{"formula": "BaAl2Te4", "sg": "P4/nbm", "xc": "r²SCAN+rVV10", "magnetic moment [μB per atom]": 0.00}
{"formula": "beta-MnO2", "sg": "P42/mnm", "xc": "HSE06", "calculated least direct gap [eV]": 2.21, "density [g/cm³]": 5.30, "measured": "band gap = 0.26 eV (β), density = 5.04 g/cm³ (polianite)"}
{"formula": "TlPt2EuNa", "sg": "#9", "xc": "r²SCAN", "largest atomic moment [μB]": 6.74, "magnetisation [T]": 0.70, "size of the spin polarisation at Fermi level [%]": 50, "lead of parallel spins over the best other order [meV per magnetic atom]": 2}
{"formula": "CsNaHfF6", "sg": "F-43m", "xc": "HSE06", "volume [Å³ per atom]": 19.2}
{"formula": "AuCs6SbTe", "sg": "#44", "xc": "r²SCAN+rVV10", "density [g/cm³]": 4.09, "energy above competing phases [meV/atom]": 62, "cohesive energy [eV/atom]": 2.22}
{"formula": "OsTaAs", "sg": "#216", "xc": "PBE", "volume [Å³ per atom]": 18.2}
{"formula": "Cu2Na4S3", "sg": "#8", "xc": "r²SCAN", "density [g/cm³]": 2.52, "energy above competing phases [meV/atom]": 38, "cohesive energy [eV/atom]": 3.25}
{"formula": "AgNbO3", "sg": "Pm-3m", "xc": "r²SCANh", "calculated least direct gap [eV]": 2.81, "density [g/cm³]": 6.70, "energy above competing phases [meV/atom]": 37, "measured": "AgNbO3 (Pbcm): band gap = 2.8 eV (polycrystal, UV-vis absorption); AgNbO3 (phase not stated): density = 6.8 g/cm³ (theoretical (X-ray) density)"}
{"formula": "CuMgLa", "sg": "#189", "xc": "r²SCAN", "density [g/cm³]": 5.25, "energy above competing phases [meV/atom]": 8, "cohesive energy [eV/atom]": 3.34, "states at Fermi level [per eV per atom]": 0.90}
{"formula": "SnHfBa2O6", "sg": "#225", "xc": "PBE", "formation energy [eV per atom]": -2.77}
{"formula": "VLi2O3", "sg": "#167", "xc": "r²SCAN", "volume [Å³ per atom]": 8.0}
{"formula": "FeMo2CsAs3", "sg": "#11", "xc": "r²SCAN+rVV10", "remark": "the magnetic order is undecided", "largest atomic moment [μB]": 2.41, "magnetisation [T]": 0.00, "size of the spin polarisation at Fermi level [%]": 0.0, "lead of parallel spins over the best other order [meV per magnetic atom]": -2}